[r2SCAN] ZrY2O5 (No. 62): εs = 20.3
[DD-RSH-CAM with spin-orbit coupling] spinel Rh2ZnO4: offset of the lowest direct gap above the band gap calculated with DD-RSH-CAM = 0.00 eV
[r2SCAN] Al4Pd4La3 (No. 71): ΔHf = -0.88 eV per atom
[r2SCAN] HfTiO4 (P2/c), no spin: density ρ = 7.26 g/cc, atomisation energy per atom = 7.28 eV per atom [measured: HfTiO4 (Pbcn): density 7.21 g/cm³]
[r2SCAN] MnSn4Se5 (I4): volume per atom = 26.7 Å³/atom
[r²SCAN+rVV10] T2-MgAl2C2 (P-3m1), (10-11) surface: surface formation energy = 1.78 J/m^2
[r2SCAN] In7Au4La3(112) surface (No. 12) (remark: on (112), N next to La, H to Au and La): kinetic barrier to dissociative adsorption of NH3 gas with the r2SCAN meta-GGA = 0.15 eV, DFT-r2SCAN reaction barrier for NH3 dissociation from the adsorbed molecular precursor = 1.20 eV, ETS for NH3 dissociation in r2SCAN = 0.153 eV
[a Pourbaix diagram (r²SCAN, with tabulated energies of ions and oxides)] RuCo (No. 51), pH: 1: Pourbaix decomposition energy at pH 1 and 0.4 V = 0.98 eV per atom, fraction of atoms, not counting oxygen and hydrogen, that pass into solution or the gas phase at pH 1 and a potential of 0.4 V = 50 %, volume of O-bearing solid corrosion products normalized to the volume of material consumed (pH 1, 0.4 V) = 0.0
[HSE06] wurtzite-stannite Cu2ZnGeS4 (Pmn21): Nv*K* for holes (HSE06) = 1.4, mh* in the lightest direction (HSE06) = 0.41 m₀, mh* in the heaviest direction (HSE06) = 1.96 m₀, HSE06 minimum direct VB1–VB2 splitting near the VBM = 0.16 eV, assured hole Fermi surface complexity factor (HSE06) = 1.4, assured valence-band density of states effective mass at the HSE06 level = 1.05 m₀
[r2SCAN] CuCo4Ti3 (No. 123): average surface energy of the equilibrium crystal shape = 2.40 J/m^2, relative area of the most exposed facet family in the Wulff construction = 40 %, flatness of the equilibrium crystal shape = 1.09, elongation of the equilibrium crystal shape = 1, sphericity of the equilibrium crystal shape = 0.95, formation energy E_f of 5 nm NPs = -0.032 eV per atom
[r2SCAN] Ga9Ni2Ca3(031) surface (No. 71), no spin (remark: perhaps lowered by a distortion): surface formation energy = 0.95 J/m^2
[r2SCAN] Pd13Ni2 (No. 2): magnetization M = 0.45 Bohr magnetons per atom